PET-MAD-S 1.6 (machine-learned potential) predicts that Bi1 O4 V1 (space group Cmmm) (remark: without LO-TO splitting) has a highest-frequency Γ mode without LO–TO splitting of 657 cm^-1. Experiment gives Bi1 O4 V1 (C2/c) a highest zone-centre phonon of 820 cm⁻¹ (powder, symmetric V-O stretching, Raman-active modes only, Raman spectroscopy).
SevenNet-l3i5 (machine-learned potential) predicts that P2 Rb1 Sb1 (space group Fd-3m) has a mean atomic volume of 43 Å^3/atom.
PBEsol predicts that Si8 Ti3 V1 (space group C222) has a heat of formation of -0.6 eV/atom.
HSE06@PBE predicts that O7 Si2 Y2 (space group P21/m) (under uniaxial strain of -1% in the [100] direction) has a theoretical minimum direct energy gap of 7.203 eV.
GLLB-SC gives 3C-SiC (space group F-43m) (+1% biaxial strain in the (001) plane, other dimensions held) a theoretical energy gap of 2.4 eV. Experiment gives unstrained SiC (F-43m) a band gap of 2.3 eV.
PBE predicts that a nanosheet of Bi2 Se3 has a nearest-neighbor distance averaged over all atoms of 2.795 Å, a distance between the outermost atomic planes of 6.136 Å, a lattice parameter a of 4.171 Å, a unit cell dimension b of 10.51 Å and a mean first-shell distance at the Bi site of 2.925 Å.
PBE gives Ge3 N8 Sn3 (space group Imm2) a theoretical energy gap of 0.2 eV.
PBEsol predicts that a sheet of TaWS2Se2 (+0.5% biaxial strain in its plane) has a D(E) averaged from about 0.2 eV below to about 0.2 eV above EF of 0.475 states/eV per atom, an E_strain of 0.592 meV atom⁻¹ and a mean normal membrane stress (tension positive) of 0.763 N/m.
r2SCAN gives antifluorite Mg2Sn a density of 3.614 g/cm³, a nearest-neighbor distance averaged over all atoms of 2.923 Å, a lattice parameter a of 6.750 Å and an average of the 8 shortest interatomic distances from the Sn site of 2.923 Å. Experimentally, it has a density of 3.66 g/cm³ (300 K) and a = 6.76 Å (cF12).
MACE-MPA-0 (machine-learned potential) predicts that La1 O6 Ru2 Sc1 (space group R3) has a bulk modulus K of 145 GPa.
PBEsol gives NiSi2 (space group Fm-3m) (+1% biaxial strain in the (001) plane) a D(E) averaged from about 0.2 eV below to about 0.2 eV above EF of 0.298 states/eV per atom, a mean Fermi velocity ⟨vF⟩ of 6.614 10⁵ m/s, an E_strain of 0.898 meV atom⁻¹ and an average in-plane stress (σxx + σyy)/2 (tensile > 0) of 1.387 GPa.
PBEsol predicts that In4TeSeS2 (space group Pm) (-2.25% biaxial strain in the (001) plane) has an E_strain of 4.856 meV atom⁻¹ and an average in-plane stress (σxx + σyy)/2 (tensile > 0) of -1.369 GPa.
PBEsol gives Cd1 Li3 (space group Fm-3m) (remark: without LO-TO splitting) a highest-frequency Γ mode without LO–TO splitting of 354 cm^-1.
HSE06 predicts that Cd1 Ge1 Hf1 O6 Zn1 (space group R3) (+2.25% (0001) biaxial strain) has a theoretical energy gap of 3.8 eV.
PBE gives ScBN2 (space group P4/mmm) (remark: without LO-TO splitting) a highest-frequency Γ mode without LO–TO splitting of 698 cm^-1.
SCAN gives Ge2 Pd6 Si1 (space group P-6) (+1% (0001) biaxial strain) a theoretical energy gap of 0.0 eV.
PBE predicts that Ge3 O8 Zr1 (space group C222) (+1% (001) biaxial strain) has a mean atomic volume of 12 Å^3/atom.
PBE predicts that wurtzite AlSb has a theoretical energy gap of 0.9 eV. In experiments on AlSb (F-43m), the band gap is 1.58 eV (indirect).
PBE+U predicts that B3 Mn4 O10 Sc1 (space group Cm) has a lattice parameter a of 7.755 Å, a unit cell dimension b of 15.61 Å, a unit-cell edge length c of 3.275 Å and a lattice angle β of the conventional cell of 99.90 deg.
PBEsol predicts that a nanosheet of Se4 Sn1 Ti1 (under an in-plane biaxial strain of +0.75%) has a D(E) averaged from about 0.2 eV below to about 0.2 eV above EF of 0.207 states/eV per atom, an E_strain of 0.953 meV atom⁻¹ and a mean normal membrane stress (tension positive) of 0.553 N/m.
PBE gives Ga2 La3 Pb3 Tl1 (space group P3) a D(E) averaged from about 0.2 eV below to about 0.2 eV above EF of 0.675 states/eV per atom.
vdW-DF-C09 predicts that Nb1 P2 Ta1 (space group Pc) ((001) biaxial strain, ε∥ = +2%, ε⊥ = 0) has a theoretical energy gap of 0.0 eV.
PBE+D3(BJ) gives Mg1 O2 Sn1 (space group P4mm) (under an applied pressure of 3 GPa) a density of 4.716 g/cm³, a nearest-neighbor distance averaged over all atoms of 2.045 Å and an average of the 4 shortest interatomic distances from the Mg site of 1.992 Å.
PBE predicts that Cr2 Mo1 N4 W1 (space group P3m1) (+2.4% (0001) biaxial strain) has a mean atomic volume of 9 Å^3/atom.
PBE predicts that TaWSe8 (space group P422) has a density of 7.181 g/cm³, a nearest-neighbor distance averaged over all atoms of 2.641 Å, a lattice parameter a of 6.009 Å, a unit-cell edge length c of 6.383 Å and an average of the 5 shortest interatomic distances from the Se site of 2.797 Å.
PET-MAD-S 1.6 (machine-learned potential) predicts that Br4 Mg1 Sr1 (space group R-3m) has a mean atomic volume of 30 Å^3/atom.
PBE+D3(BJ) gives Cl2 Nb1 P2 Sb1 (space group P-6m2) (under an applied pressure of 2 GPa) a lattice parameter a of 3.657 Å, a unit-cell edge length c of 11.62 Å, a density of 4.289 g/cm³, a nearest-neighbor distance averaged over all atoms of 2.648 Å, a shortest Cl–neighbor distance in the first coordination shell of 2.893 Å and a d_max from Cl to its first coordination shell of 2.893 Å.
LDA gives Al1 O3 Sc1 (space group R3c) (under an applied pressure of 5 GPa) a mean atomic volume of 9 Å^3/atom. In the lab, Al1 O3 Sc1 (Pnma) at ambient pressure shows a volume of 9.30 Å³/atom (293 K, diffraction).
PBE predicts that Mg1 O2 Zn1 (space group P3m1) (under uniaxial strain of -0.8% in the [11-20] direction) has a total (electronic + ionic) dielectric constant of 8.
PBEsol predicts that Cd2 Hg1 S3 (space group Imm2) (-2.25% (001) biaxial strain) has a softest optical mode frequency at q = 0 (negative if unstable) of 29.24 cm^-1.
r2SCAN gives Ni2 O6 Re1 (space group P42/mnm) a net spin moment of 0.3 μB per atom.
PET-MAD-S 1.6 (machine-learned potential) predicts that KSrCO3F (space group P-6m2) (+1% biaxial strain in the (11-20) plane) has an E_strain of 1.007 meV atom⁻¹ and an average in-plane stress (σxx + σyy)/2 (tensile > 0) of 0.977 GPa.